Benchmark for Cu11V6O26 (P-1)

Density
- calculated, r2SCAN+U: 4.78 g/cm³
- calculated, r2SCAN+U+rVV10: 4.89 g/cm³
- calculated, r²SCAN: 4.82 g/cm³
- expt.: 4.776 g/cm³ (fingerite, from X-ray cell)

Volume
- calculated, r2SCAN+U+rVV10: 11.22 Å³/atom
- calculated, r²SCAN: 11.38 Å³/atom
- calculated, r2SCAN+U: 11.47 Å³/atom
- expt.: 11.49 Å³/atom (diffraction)